First-principles data

DD-RSH-CAM predicts that Li7O2Cl3 (space group I4/mmm) (at 6 GPa) has a calculated band-gap energy of 9.03 eV.

HSE06 gives ordered AgIn0.5Ga0.5SeTe (space group #5) (+3% (001) biaxial strain, out-of-plane dimension fixed) a calculated band-gap energy of 0.98 eV.

HISS+SOC gives RbCaCO3F (space group #187) a calculated band-gap energy of 7.08 eV.

WC predicts that GaAl2N3 (space group #139) has a calculated band-gap energy of 2.56 eV. Measurements on GaAl2N3 (alloy, P63mc) find a band gap of 4.87 eV (film, optical transmittance and reflectance).

DD-RSH-CAM gives Sr2AgAuO4 (space group C2/m) (+1% biaxial strain in the (100) plane, other dimensions held) a calculated band-gap energy of 2.33 eV.

LC-ωPBE predicts that diyttrium triselenide (space group #164) has a calculated band-gap energy of 6.34 eV.

r2SCAN+D3(BJ) gives TiTa2VC3 (space group #160) a calculated band-gap energy of 0.00 eV.

N12 predicts that TaIrPtAl (space group R3m) (remark: doubtful: it relaxed to a cell whose proportions differ from the given one's by over 8%) has a calculated band-gap energy of 0.00 eV.

HISS+SOC gives In2Al4P3Sb3 (space group #156) a calculated band-gap energy of 0.25 eV.

r²SCAN predicts that Hf4Ir4BiSb3 (space group #215) has a calculated band-gap energy of 0.86 eV.

r2SCAN+SOC predicts that Nb5Ru3 (space group #123) has a calculated band-gap energy of 0.00 eV.

HISS predicts that PtRh3 (space group #65) has a calculated band-gap energy of 0.00 eV.